Compound, Space group, expt., Method, Remark, Result
weissbergite (TlSbS2), P-1, volume 26.66 Å³/atom (diffraction), optB86b-vdW, -, cell volume per atom 26.8 Å³/atom
hcp chromium(I) hydride, -, a = 2.727 Å (hcp), B3LYP, -, cell length a 2.950 Å; cell parameter along the c axis 4.755 Å
rock-salt neodymium(III) nitride, -, volume 16.90 Å³/atom (diffraction), r2SCAN-L, -, cell volume per atom 17.1 Å³/atom
copper(II) aluminate, Fd-3m, "a = 8.09 Å (H1_1 (spinel type), diffraction)", PBE0, -, cell length a 8.080 Å
TaAlCa₂O₆, P2₁/c, "Ca(Al0.5Ta0.5)O3 (alloy, perovskite, P21/c): static permittivity 20 (ceramic, microwave frequency)", DFT-LDA, -, static dielectric constant ε0 20.3
L21 SnNiCu₂, -, "SnNiCu2 (alloy, Fm-3m): formation enthalpy -56.39 kJ/mol (298 K, tin solution drop calorimetry)", "HSE06, corrected for spin-orbit coupling", -, formation energy 0.01 eV per atom
Mg₇Si₄O₁₆H₂, C2, -, r2SCANh, -, effective isotropic shear modulus μ 98.6 GPa; polycrystalline Young's modulus E 243 GPa; polycrystalline Poisson's ratio ν 0.230
Sr2CuO2Br2, I4/mmm, -, B3LYP, it relaxed far from the starting structure, calculated lowest direct bandgap 3.27 eV